Simulation summary

Formula & Space group & lab value & Theory & Volume [Å³ per atom] \\
\hline
chalcopyrite SnCdP2 & - & - & HSE06+D3 & 24.5 \\
PbNi8Co3P8O32 & #1 & - & r2SCAN+U & 11.4 \\
Pb7Ti16O48C & #12 & - & B3LYP & 12.4 \\
OsScP & #46 & - & r²SCAN & 14.9 \\
InAl2As3 & Cc & - & r2SCAN+rVV10 & 24.3 \\
CuCd2GaS4 & Pmn21 & - & r²SCAN & 21.8 \\
Ga2Pt3Ca & #191 & - & r²SCAN & 17.8 \\
ScF3 & #221 & volume = 16.15 Å³/atom (300 K, diffraction) & r²SCAN & 16.4 \\